DFT results

Calculations on CrISe (space group Pmmn) with HSE06 yield a computed E_g^dir of 1.06 eV. Calculations on beta-germanium telluride with HSE06 yield a computed E_g^dir of 0.50 eV. Calculations on Al2BaCeO6 (space group P4/mmm) with r2SCAN yield a computed E_g^dir of 1.15 eV. With HSE06, we obtain for Cs3Ca2Br7 (space group I4/mmm) a computed E_g^dir of 5.82 eV. With HSE06, we obtain for ScSiTe3 (space group R-3) a computed E_g^dir of 1.80 eV. Calculations on BrFGe (space group P21/c) with r2SCAN+D4 yield a computed E_g^dir of 3.85 eV. Calculations on NaSe2Sm (space group R3m) with HSE06 (remark: 4f levels left out) yield a computed E_g^dir of 3.24 eV. With r2SCAN+U, we obtain for magnesium cobaltite (space group Fd-3m) a computed E_g^dir of 2.83 eV. With HSE06, we obtain for lithium orthovanadate (space group P63mc) a computed E_g^dir of 5.80 eV. Measurements on Li3VO4 (Pmn21) find an optical gap of 3.87 eV (single crystal, UV-visible transmission edge). With HSE06, we obtain for AgLiSn2Te3 (space group R3m) a computed E_g^dir of 0.81 eV. Calculations on BiAl(BO3)2 (space group C2) with HSE06 yield a computed E_g^dir of 5.94 eV and a ρ of 4.09 g/cm3. Calculations on cubic zirconium oxysulfide with r2SCAN+rVV10 yield a computed E_g^dir of 3.48 eV. With HSE06, we obtain for Cd5I2Te4 (space group P-4m2) a computed E_g^dir of 1.86 eV. With HSE06, we obtain for Li6NHBr2 (space group Fm-3m) a computed E_g^dir of 3.84 eV. With HSE06, we obtain for α-cadmium chromate a computed E_g^dir of 3.50 eV. With r2SCAN, we obtain for AlBaF6K (space group F-43m) a computed E_g^dir of 8.72 eV.